Benchmark for Co2Al5 (P63/mmc)

Lattice constant a. Calculations give 7.587 Å with r²SCAN+D4, 7.54 Å with DFT-LDA, 7.674 Å with DFT (PBE), 7.586 Å with hybrid DFT (HSE06), 7.782 Å with vdW-DF2, 7.6 Å with revTPSS, 7.476 Å with HSE06+D3, 7.58 Å with PBE0, 7.606 Å with DFT (r2SCAN), 7.651 Å with LAK, 7.604 Å with OFR2, 7.583 Å with r²SCANh, 7.649 Å with rev-vdW-DF2 and 7.609 Å with DFT (PBEsol). Measurements give 7.656 Å (D8_11).

Lattice constant c. Calculations give 7.513 Å with DFT (r2SCAN), 7.693 Å with vdW-DF2, 7.516 Å with PBE0, 7.502 Å with PBE+D3, 7.527 Å with MS2, 7.447 Å with DFT-LDA, 7.587 Å with DFT (PBE), 7.519 Å with hybrid DFT (HSE06), 7.522 Å with revTPSS, 7.521 Å with DFT (PBEsol), 7.508 Å with r²SCAN+rVV10, 7.501 Å with r²SCANh, 7.547 Å with vdW-DF3-opt2 and 7.557 Å with rev-vdW-DF2. Measurements give 7.608 Å (Co2Al5 type), 7.609 Å (Co2Al5 type, hP28) and 7.593 Å (D8_11).

Density. Calculations give 4.46 g/cm³ with revTPSS, 4.339 g/cm³ with DFT (PBE), 4.45 g/cm³ with DFT (r2SCAN) and 4.45 g/cm³ with DFT (PBEsol). Measurements give 4.329 g/cm³ (X-ray).

Formation energy. Calculations give -0.472 eV/atom with DFT (PBEsol), -0.509 eV/atom with DFT-LDA, -0.413 eV/atom with B3LYP, -0.408 eV/atom with DFT (r2SCAN), -0.348 eV/atom with hybrid DFT (HSE06), -0.331 eV/atom with PBE0, -0.412 eV/atom with r²SCAN+rVV10, -0.473 eV/atom with PBE+D3, -0.475 eV/atom with revPBE+D3, -0.475 eV/atom with optB88-vdW, -0.453 eV/atom with DFT (PBE), -0.45 eV/atom with PET-OMat-S (machine-learned potential), -0.433 eV/atom with RPBE and -0.35 eV/atom with HSE06+D3. Measurements give -70 kcal/mol, or -0.434 eV/atom (formation enthalpy, 298 K), -294 kJ/mol, or -0.435 eV/atom (formation enthalpy, ε) and -290 kJ/mol, or -0.43 eV/atom (formation enthalpy, experimental value quoted from de Boer et al.).

Debye temperature. Calculations give 650 K with r²SCAN+D3, 594 K with RPBE, 632 K with PBE+D3, 607 K with rev-vdW-DF2, 602 K with rVV10, 594 K with optB88-vdW, 639 K with DFT (r2SCAN), 622 K with DFT (PBEsol), 654 K with PBE0, 557 K with BLYP, 643 K with hybrid DFT (HSE06), 646 K with r²SCAN+D4, 605 K with DFT (PBE) and 634 K with DFT-LDA. Measurements give 601 K (single crystal, calorimetric, relaxation calorimetry).

Volume. Calculations give 13.44 Å³/atom with AM05, 13.36 Å³/atom with PBE0, 14.27 Å³/atom with BLYP, 13.82 Å³/atom with DFT (PBE), 13.68 Å³/atom with rev-vdW-DF2, 14.41 Å³/atom with vdW-DF2, 13.11 Å³/atom with revPBE+D3, 13.49 Å³/atom with MS2, 13.47 Å³/atom with PET-OMAD-S (machine-learned potential), 13.38 Å³/atom with hybrid DFT (HSE06), 13.1 Å³/atom with DFT-LDA, 13.27 Å³/atom with r²SCAN+D3, 13.48 Å³/atom with DFT (r2SCAN) and 13.47 Å³/atom with DFT (PBEsol). Experiment gives 13.67 Å³/atom (diffraction).